| crystal | symmetry | case | measured | method | average volume per atom [Å3/atom] |
|---|---|---|---|---|---|
| AgCl6Cs2Tl | P4/mmm | - | - | SevenNet-0 (machine-learned potential) | 32.1 |
| Ni3Ga2Sn2 | Cm | - | - | LDA | 15.3 |
| hexagonal close-packed ruthenium | - | at 8 GPa | Ru (P63/mmc) at ambient pressure: volume = 13.57 Å³/atom (diffraction) | GFN1-xTB (tight binding) | 13.6 |
| LiSc | P4/nmm | P4/nmm order with 17% unlike pairs | - | r²SCAN+D3(BJ) | 22.2 |
| Br3CaNa | Pm-3m | - | - | PET-MAD-S 1.6 (machine-learned potential) | 35.8 |
| Rb3Au3Sb2 | R-3m | - | volume = 32.49 Å³/atom (diffraction) | PBEsol+D3(BJ) | 28.8 |
| AlH6La | R-3m | - | - | LDA | 9.2 |
| Al4SSeTe2 | P3m1 | - | - | PBE+D3(BJ) | 26.5 |
| O6RuSn2Ta | Fm-3m | - | - | PBEsol | 12.5 |
| CuIn2Al3O8 | Cm | +1.6% biaxial strain in the (001) plane | - | SevenNet-l3i5 (machine-learned potential) | 11.6 |
| AsBrCd2 | P3m1 | +1% biaxial strain in the (0001) plane | - | PBE | 33.5 |
| AuCu4Pd3 | Pmm2 | - | - | PBEsol | 13.4 |